First-principles data

Task: estimate the SevenNet-l3i5 (machine-learned potential) result for CsPbCl3 in R3m (-1% biaxial strain in the (0001) plane) (remark: doubtful).
Answer: volume 37 Å³/atom
In experiments on unstrained CsPbCl3 (Pm-3m), the volume is 35.22 Å³/atom (diffraction).

Task: estimate the DFT-LDA result for ReO3-type tungsten(VI) oxide.
Answer: volume 14 Å³/atom
Measurements on WO3 (P21/c) find a volume of 13.24 Å³/atom (diffraction).

Task: estimate the r2SCAN meta-GGA result for L12 TaIr3 in Pm-3m.
Answer: volume 15 Å³/atom
Measurements on TaIr3 (Pm-3m) find a volume of 14.70 Å³/atom (diffraction).

Q: What does PET-OMat-S (machine-learned potential) give for Si2GeO6 in C222?
A: The volume is 15 Å³/atom.